First-principles data

Task: estimate the PBE+U result for orthorhombic BaLuV2O6 (space group Cmmm, no. 65).
Answer: largest atomic spin magnetic moment 1.470 μB

Task: estimate the r²SCAN result for ZrTi3Si3Ge (space group Pm) (+3.6% biaxial strain in the (001) plane).
Answer: cell parameter a 5.307 Å, unit-cell edge length b 3.788 Å, unit cell dimension c 7.088 Å, theoretical density 4.926 g/cm^3, average nearest-neighbor distance 2.576 Å and minimum first-shell distance around Ti 2.597 Å

Q: What does r²SCAN give for Ba2TiVS6 (space group P-3m1) (+2% biaxial strain in the (0001) plane, other dimensions held) (remark: doubtful)?
A: The density of states N(E) averaged over approximately EF ± 0.2 eV is 0.232 states/eV per atom and the spin polarization P close to the Fermi level is 46.42 %.

Q: What does PET-MAD-S 1.6 (machine-learned potential) give for triclinic PbGe5Si10 (space group P1, no. 1)?
A: The formation energy per atom is 0.1 eV atom⁻¹.

Task: estimate the MACE-MPA-0 (machine-learned potential) result for Sc2PI3 (space group P4/mmm).
Answer: arithmetic mean of the Voigt and Reuss shear moduli 24.68 GPa, VRH-averaged elastic modulus E 61.35 GPa, elastic modulus C11 77.76 GPa, elastic modulus C12 24.72 GPa, elastic modulus C13 7.84 GPa and elastic modulus C33 124.8 GPa

Task: estimate the PBE result for rhombohedral ordered Sn0.25Si0.75 (space group R3m, no. 160).
Answer: volume 24 Å^3/atom

Q: What does LDA (VWN) give for orthorhombic Au3AgSn4 (space group Pmma, no. 51)?
A: The calculated electronic band gap is 0.0 eV.

Q: What does MACE-MPA-0 (machine-learned potential) give for GaAlO3 (space group R32)?
A: The volume is 9 Å^3/atom.

Task: estimate the MACE-MPA-0 (machine-learned potential) result for monoclinic Cd6Se5Te (space group Cm, no. 8) (+2.25% biaxial strain in the (010) plane, other dimensions held).
Answer: strain energy 8.220 meV per atom and mean in-plane normal stress in the tension-positive convention 1.791 GPa

Q: What does PET-OMat-S (machine-learned potential) give for monoclinic Co4HfZrSi4 (space group C2/m, no. 12) (remark: without LO-TO splitting)?
A: The highest optical phonon frequency at Γ is 498 1/cm.

Q: What does PBEsol give for orthorhombic vanadium dioxide (space group Imma, no. 74) (spins alternating (010) planes)?
A: The density of states N(E) averaged over approximately EF ± 0.4 eV is 0.705 states/eV per atom, the largest atomic spin magnetic moment is 0.385 μB and the energy difference E − EFM (reference initialized as FM) is 111.4 meV per V atom.

Q: What does LDA give for BaZrO3 (space group I4/mcm) (on the lattice of SrZrO3)?
A: The calculated electronic band gap is 3.3 eV.
As measured, unstrained BaZrO3 (perovskite, Pm-3m) has a band gap of 5.0 eV (powder, optical spectroscopy).

Q: What does PBEsol give for orthorhombic PtFe5 (space group Cmmm, no. 65)?
A: The density of states at the Fermi level is 0.593 states/eV per atom, the spin polarization P close to the Fermi level is -52.37 % and the largest atomic spin magnetic moment is 2.712 μB.

Task: estimate the LDA result for trigonal Ti2MoCu3 (space group P3m1, no. 156).
Answer: density of states N(E) averaged over approximately EF ± 0.2 eV 0.953 states/eV per atom

Q: What does r²SCAN give for tetragonal RhCuAl2 (space group P4mm, no. 99) (-1% biaxial strain in the (001) plane)?
A: The calculated electronic band gap is 0.0 eV.

Task: estimate the LDA result for triclinic Zr3Se2S4 (space group P-1, no. 2) (+1% biaxial strain in the (001) plane).
Answer: calculated min. direct gap 1.115 eV

Task: estimate the PW91 result for a sheet of ZrSeTe (on the lattice of MoSeTe).
Answer: calculated electronic band gap 0.0 eV

Task: estimate the PBE result for tetragonal Ni5Hg4Ga (space group P4/m, no. 83).
Answer: volume 15 Å^3/atom

Q: What does PBE give for Tl2CrMnCl6 (space group P4/mmm) (-1% uniaxial strain along [100])?
A: The density of states N(E) averaged over approximately EF ± 0.2 eV is 0.094 states/eV per atom, the spin polarization P close to the Fermi level is 95.46 %, the largest atomic spin magnetic moment is 4.338 μB, the strain energy is 0.556 meV per atom and the uniaxial tensile stress (negative in compression) is -0.542 GPa.

Task: estimate the HSE06 result for tetragonal tellurium dibromide (space group P4_2/mnm, no. 136) (on the lattice of TeI2).
Answer: calculated min. direct gap 1.139 eV

Q: What does rev-vdW-DF2 give for monoclinic GaAsP2Te6 (space group P2_1, no. 4)?
A: The theoretical density is 5.541 g/cm^3, the average nearest-neighbor distance is 2.568 Å, the cell parameter a is 7.469 Å, the unit-cell edge length b is 7.417 Å, the unit cell dimension c is 10.52 Å and the β (conventional cell) is 90.19 deg.

Q: What does PBEsol give for alpha-lithium aluminate (space group R-3m, no. 166) (+1% uniaxial strain along [0001])?
A: The strain energy is 0.492 meV per atom and the uniaxial tensile stress (negative in compression) is 2.507 GPa.

Task: estimate the SCAN result for cubic YOs4P12 (space group Im-3, no. 204) (remark: doubtful).
Answer: density of states N(E) averaged over approximately EF ± 0.4 eV 0.200 states/eV per atom

Q: What does PET-OMat-S (machine-learned potential) give for orthorhombic Li3NbS2Te2 (space group Cmm2, no. 35)?
A: The softest optical mode frequency at q = 0 (negative if unstable) is 45.17 1/cm.

Task: estimate the PBE result for tetragonal Fe3Pd2 (space group I4/mmm, no. 139).
Answer: magnetic moment per atom 1.8 μ_B/atom

Q: What does PBEsol give for orthorhombic PtCuGe2 (space group Pnnm, no. 58)?
A: The volume is 16 Å^3/atom.

Task: estimate the PBE result for monoclinic Nb3VO8 (space group P2/m, no. 10) (-3% biaxial strain in the (001) plane).
Answer: maximum distance from V to its first-shell neighbors 1.993 Å and strain perpendicular to the (001) plane 3.413 %

Task: estimate the PBE result for trigonal ordered MoSe0.75Te1.25 (space group P3m1, no. 156).
Answer: harmonic average of the effective mass of holes over crystal directions 1.917 m_e

Q: What does PBEsol give for orthorhombic Mn4GaAlB4 (space group Cmmm, no. 65) (-1% biaxial strain in the (010) plane)?
A: The volume is 9 Å^3/atom.

Task: estimate the PBEsol result for Ta4AlC3 MAX phase.
Answer: formation energy per atom -0.6 eV atom⁻¹

Q: What does PBEsol give for trigonal MgZnAsF (space group P3m1, no. 156) (at 2 GPa)?
A: The relative volume change is -4.075 %.

Task: estimate the vdW-DF-cx result for trigonal WTiS2Se2 (space group P3m1, no. 156) (at 6 GPa).
Answer: calculated electronic band gap 0.0 eV